Computed values

SrAg₅Ge₂ (Immm, orthorhombic) by r²SCAN -> calculated band gap 0.00 eV
Sm₃MgAlS₇ (P6₃, hexagonal) by HSE06 (remark: 4f levels left out) -> calculated band gap 3.46 eV
CeCuSe₂ (P2₁/c, monoclinic) by HSE06 -> calculated band gap 1.66 eV
TiMoAl₂ (P4/mmm, tetragonal) by r²SCAN -> calculated band gap 0.00 eV
Y₂Co₂Al (Immm, orthorhombic) by r²SCAN -> calculated band gap 0.00 eV
Cs₂IrCl₄F₂ (C2/m, monoclinic) by HSE06 -> calculated band gap 1.67 eV
BaSrBiAt (R3m) by HSE06 -> calculated band gap 1.40 eV
MnTi(BO₃)₂ (R3̄, rhombohedral) by HSE06 -> calculated band gap 3.36 eV
LaPdAuIn₂ (P4/nmm, tetragonal) by r²SCAN -> calculated band gap 0.00 eV
ScZrSe₃ (C2/m, monoclinic) by HSE06 -> calculated band gap 0.00 eV
RbCeAgSe3 (Cmcm) by r²SCAN+rVV10 -> calculated band gap 0.88 eV
SrNiIr₂Ga₄ (R3̄m, rhombohedral) by r²SCAN -> calculated band gap 0.00 eV
Y₄O₄Se₃ (Amm2, orthorhombic) by HSE06 -> calculated band gap 2.01 eV
Pr₂W₂O₉ (P2₁/c, monoclinic) by HSE06 (remark: 4f levels left out) -> calculated band gap 4.79 eV
thallium(I) sulfide (Tl₂S) (R3, rhombohedral) by HSE06 -> calculated band gap 1.35 eV; vs experiment: band gap = 1.12 eV (anti-CdI2-type superstructure, optical absorption)
chalcomenite (CuSeO₃·2H₂O) by HSE06 -> calculated band gap 4.15 eV
ZnTeF₆ (R3̄, rhombohedral) by HSE06 -> calculated band gap 4.90 eV
RbHgF4 (C2/c) by HSE06 -> calculated band gap 2.31 eV
silver fluoride (AgF) (Pm3̄m, cubic) by HSE06 -> calculated band gap 1.33 eV; vs experiment: AgF (Fm-3m): band gap = 2.8 eV (4.8 K)
Zr6Rh5Pd (Immm) by r²SCAN -> calculated band gap 0.00 eV
HfTiGe₄ (Amm2, orthorhombic) by r²SCAN -> calculated band gap 0.00 eV
RbK2MnS4 (I-42m) by r²SCAN+rVV10 -> calculated band gap 1.33 eV
C16H22O2 (P-1) by HSE06 -> calculated band gap 5.16 eV
C₈H₁₂CuN₄O₆V₂ (P2₁/c, monoclinic) by HSE06 -> calculated band gap 3.12 eV